Computed values

AlB2N3 in Cm, no. 8, +1.2% biaxial strain in the (001) plane by DFT-LDA => conduction-band effective mass 2.18 m0
SrSc2ZrO6 in R32, no. 155 by DFT (PBE) => conduction-band effective mass 0.71 m0
ordered Sn0.25Ge0.25Si0.5O2 in Cmm2, no. 35, -2% biaxial strain in the (001) plane by optB86b-vdW => conduction-band effective mass 0.34 m0
Zn3SeTe2 in I-4m2, no. 119 by DFT-LDA => conduction-band effective mass 0.07 m0
n = 3 Ruddlesden–Popper Sr4Ti3O10, +1.6% uniaxial strain along [100], other dimensions held by DFT (PBEsol) => conduction-band effective mass 0.61 m0
TaNb2VO10 in Pm, -2% uniaxial strain along [010] by DFT (PBEsol) => conduction-band effective mass 1.62 m0
Sn2GeSi5 in Cm by LAK (remark: doubtful: the gap is so narrow that the bands may be inverted) => conduction-band effective mass 0.29 m0
NaLiS2 in P3m1, +1.5% biaxial strain in the (0001) plane by WC => conduction-band effective mass 0.54 m0
ordered Hf0.25Zr0.5Ti0.25O2 in P2, no. 3, at 6 GPa by DFT (PBE) => conduction-band effective mass 0.77 m0
VReS4, freestanding sheet, -1% biaxial strain in its plane by LDA (VWN) => conduction-band effective mass 0.53 m0
Mg3Zn3SSe5 in Cm, +1.5% biaxial strain in the (001) plane by DFT (PBE) => conduction-band effective mass 0.14 m0
ordered Ga0.75Al0.25N in P3m1, no. 156, -0.8% uniaxial strain along [0001] by PBEsol+D3 => conduction-band effective mass 0.21 m0
ordered In0.5Ga0.5P in P3m1, no. 156 by r2SCAN+D3(BJ) => conduction-band effective mass 0.19 m0; vs measured: In0.5Ga0.5P (alloy, F-43m): electron mass = 0.092 m_e (film, optically detected cyclotron resonance)
KTaO3 in Pm-3m by DFT (PBE) => conduction-band effective mass 0.41 m0; vs measured: electron mass = 0.8 m_e (perovskite, density-of-states, Seebeck coefficient)
cubic perovskite calcium stannate in Pm-3m, no. 221 by DFT (r2SCAN) => conduction-band effective mass 0.25 m0
Pb2BiTaO6 in Amm2, no. 38, +1.12% shear strain between [001] and [100] by DFT (r2SCAN) => conduction-band effective mass 0.57 m0
PbGe2SiO8 in C2, no. 5 by DFT (PBE) => conduction-band effective mass 0.71 m0
alpha-bismuth ferrite by mBJ => conduction-band effective mass 4.48 m0
PbCd2S3 in Cc, no. 9 by RPBE => conduction-band effective mass 0.76 m0
TiSn3S8 in R-3m, no. 166 by DFT (PBE) => conduction-band effective mass 0.64 m0
KNO3 in R3m by LAK (remark: doubtful: it relaxed to a cell whose proportions differ from the given one's by over 8%) => conduction-band effective mass 2.87 m0
ordered GaTe0.25Se0.25S0.5 in P3m1, no. 156, +1.6% biaxial strain in the (0001) plane by vdW-DF2 (remark: doubtful: the gap is so narrow that the bands may be inverted) => conduction-band effective mass 0.08 m0
CsCl-type CsI in Pm-3m, at 2 GPa by SCAN => conduction-band effective mass 0.46 m0; vs measured: CsI (CsCl type, Pm-3m) at ambient pressure: electron mass = 0.96 m_e (polaron mass)
MgGeO2 in P3m1, no. 156 by DFT (PBE) => conduction-band effective mass 0.67 m0